According to r2SCAN+rVV10, AgBi₂K₄Pb in No. 6 has a formation energy of -0.40 eV/atom. At the r²SCAN level, cubic BSb shows a formation energy of 0.30 eV/atom. According to r2SCAN+rVV10, I₄PbSn in No. 25 has a formation energy of -0.59 eV/atom. At the r²SCAN level, InTe in No. 166 shows a formation energy of -0.48 eV/atom. Experimentally, InTe (I4/mcm) has a formation enthalpy of -17.2 kcal/mol (298 K). According to PBEsol, YZn₂ in No. 74 has a formation energy of -0.42 eV/atom. Measurements on it find a formation enthalpy of -143.8 kJ/mol (powder, 298 K, zinc vapour pressure by dew point). At the r2SCAN+rVV10 level, orthorhombic Cu₂GeSe₃ shows a formation energy of -0.28 eV/atom. As measured, it has a formation enthalpy of -173.9 kJ/mol (298 K, EMF). According to r²SCAN, C₃H in No. 193 has a formation energy of 0.06 eV/atom. At the r²SCAN level, YBiBr6 in P312 shows a formation energy of -1.50 eV/atom. According to r²SCAN, Pb2InSbO6 in R3 has a formation energy of -1.52 eV/atom. At the r²SCAN level, double perovskite Ba₂O₆SmTa in No. 87 shows a formation energy of -3.42 eV/atom. At the r2SCAN+D4 level, ordered W₀.₂₅Mo₀.₇₅Te₁.₅Se₀.₅ in No. 187 shows a formation energy of -0.36 eV/atom. According to r²SCAN, AlHLuZn in No. 129 has a formation energy of -0.50 eV/atom. At the r2SCAN+rVV10 level, STa₂ in No. 129 shows a formation energy of -0.70 eV/atom. At the r²SCAN level, SrMo2P2 in I4/mmm shows a formation energy of -0.72 eV/atom. According to rev-vdW-DF2, Cl₂NSc₂ in No. 164 has a formation energy of -2.21 eV/atom. At the HSE06 level, AsBeK in No. 62 shows a formation energy of -0.49 eV/atom. According to PBE, Mo₃Sb in No. 223 has a formation energy of 0.12 eV/atom. According to PBEsol, LaSnTaO6 in P321 has a formation energy of -2.72 eV/atom. At the r²SCAN level, Au₅Mg in No. 65 shows a formation energy of -0.28 eV/atom. According to r2SCAN+rVV10, Br₅CaClGa₂ in No. 62 has a formation energy of -1.40 eV/atom. At the r²SCAN level, CNb in No. 166 shows a formation energy of -0.58 eV/atom. When CNb (NaCl type, Fm-3m) is measured, the formation enthalpy is -33 kcal/mol (298 K). At the r²SCAN level, PbSb in Fm-3m shows a formation energy of 0.03 eV/atom. At the r2SCAN+rVV10 level, Cd7Te6I2 in P-4m2 shows a formation energy of -0.55 eV/atom. At the r²SCAN level, Se₄Ti₅ in No. 87 shows a formation energy of -1.18 eV/atom. According to r2SCAN+rVV10, TlPb2Te2Br in I4/mmm has a formation energy of -0.61 eV/atom. According to r²SCAN, BiInYb in No. 129 has a formation energy of -0.55 eV/atom. According to r2SCAN+rVV10, BRbS₃Tl₂ in No. 11 has a formation energy of -0.77 eV/atom. At the r2SCAN+rVV10 level, ordered Sn₁.₅Si₀.₅SF₃ in No. 157 shows a formation energy of -2.13 eV/atom. According to r2SCAN+rVV10, SeTeTi in No. 164 has a formation energy of -1.07 eV/atom. According to r²SCAN, O₃TaTl in No. 221 has a formation energy of -2.38 eV/atom. According to r²SCAN, CuNi₃Pb₄Zr₄ in No. 215 has a formation energy of -0.41 eV/atom. According to r2SCAN+rVV10, ordered Ge₀.₈₇₅Si₀.₁₂₅AsSe in No. 15 has a formation energy of -0.22 eV/atom.